Calculated properties

With hybrid DFT (HSE06), we obtain for Pb6S2SeTe3 (space group C2/m) a computed band gap of 1.03 eV.

With hybrid DFT (HSE06), we obtain for Mg3MoN3 (space group Cmcm) (+1.6% (001) biaxial strain, out-of-plane dimension fixed) a computed band gap of 0.00 eV.

With mBJ, we obtain for C4Cl3CoO4Ge (space group R3) a computed band gap of 3.78 eV.

Calculations on KLuO2 (space group P6_3/mmc) (5 GPa) with PBEsol0 yield a computed band gap of 6.31 eV.

Calculations on Ba2SnTiO6 (space group Fm-3m) with QSGW yield a computed band gap of 5.82 eV.

Calculations on Ba3SrNb2O9 (space group P-3m1) (+6.75% shear deformation between [0001] and [11-20]) with hybrid DFT (HSE06) yield a computed band gap of 4.35 eV.

Calculations on Ta2Ag9Ni (space group I4/mmm) (I4/mmm-ordered, unlike-pair fraction 67%) with r2SCAN+rVV10 yield a computed band gap of 0.00 eV.

With rev-vdW-DF2, we obtain for SnGeSSe (space group P21/m) (+2% biaxial strain in the (001) plane, other dimensions held) a computed band gap of 1.00 eV.

With rev-vdW-DF2, we obtain for InBi2Te4 (space group R3m) (R3m order with 10% unlike pairs) a computed band gap of 0.00 eV.

With hybrid DFT (HSE06), we obtain for Ba3OsSb2O6 (space group P-3m1) a computed band gap of 0.00 eV.

Calculations on pyrite-type lead dioxide (+3% [111] uniaxial strain, lateral dimensions fixed) with GAM yield a computed band gap of 0.00 eV. Experimentally, unstrained PbO2 (β, P42/mnm) has an optical gap of 1.7 eV.

With TASK, we obtain for copper cadmium tin selenide (space group Aem2) a computed band gap of 0.00 eV. As measured, Cu2CdSnSe4 (tetragonal, I-42m) has a band gap of 0.89 eV.

Calculations on HfCrRuAl (space group F-43m) (↑↑↓↓ spin order) with hybrid DFT (HSE06) (remark: doubtful) yield a computed band gap of 0.85 eV.

With HSE06+D3(BJ), we obtain for C10H8BrN3O2 (space group P2_1/m) (+2% (001) biaxial strain, out-of-plane dimension fixed) a computed band gap of 3.41 eV.

With hybrid DFT (HSE06), we obtain for Zr2S2SeTe (space group Pm) a computed band gap of 0.66 eV.

Calculations on TlKIn2O2 (space group Cm) (2 GPa) with DFT (r2SCAN) yield a computed band gap of 0.00 eV.

With hybrid DFT (HSE06), we obtain for Pt2GeSi2 (space group P6_3/mmc) a computed band gap of 0.00 eV.

With DFT (r2SCAN), we obtain for MgCd2Cu2O5 (space group Cm) (remark: not the ground state) a computed band gap of 0.27 eV.

Calculations on Cd3S2Se (space group P63mc) (at 2 GPa) with evGW@r2SCAN yield a computed band gap of 2.09 eV.

Calculations on LaCu2Si (space group Cmcm) with DFT (r2SCAN) yield a computed band gap of 0.00 eV.

With r2SCAN+rVV10, we obtain for NaCuCdS2 (space group P3m1) (at 4.5 GPa) a computed band gap of 0.68 eV.

Calculations on Rb2Sc2Bi2S (space group I4/mmm) (fixed Cs2Sc2Bi2S cell) with r2SCAN+rVV10 yield a computed band gap of 0.00 eV.

With PBEsol+DMFT, we obtain for dicobalt carbide (space group Pnnm) (uniaxial strain ε = -0.8% along [001]) a computed band gap of 0.00 eV.

With PBE0, we obtain for SrHfTeO6 (space group P312) a computed band gap of 5.46 eV.

With hybrid DFT (HSE06), we obtain for MoAl8 (space group I4/mmm) a computed band gap of 0.00 eV.

Calculations on LiLa2FeO6 (space group R-3) (uniaxial strain ε = +1.5% along [0001]) with LDA+U (remark: not the ground state) yield a computed band gap of 1.19 eV.

Calculations on La4Al2O (space group I4/mmm) (+2.4% shear deformation between [110] and [001]) with hybrid DFT (HSE06) yield a computed band gap of 0.00 eV.

Calculations on Ti2CSn MAX phase with DFT (LDA) yield a computed band gap of 0.00 eV.

Calculations on C40 vanadium disilicide (space group P6_222) (uniaxial strain ε = +2% along [0001]) with TPSS yield a computed band gap of 0.00 eV. In the lab, unstrained VSi2 (P6222) shows a band gap of 0 eV (a metal, no gap).

Calculations on strontium stannate (space group Imma) (under biaxial strain of +1% in the (100) plane) with hybrid DFT (HSE06) yield a computed band gap of 3.31 eV. In experiments on unstrained SrSnO3 (Pnma), the band gap is 3.9 eV (powder, 295 K, UV-Vis-NIR reflectance).

Calculations on Ga4AlInN6 (space group Cmmm) (uniaxial strain ε = +0.8% along [001]) with GW (G0W0 from r2SCAN) yield a computed band gap of 1.36 eV.

Calculations on SeS2 (space group R-3m) with r2SCANh yield a computed band gap of 1.17 eV.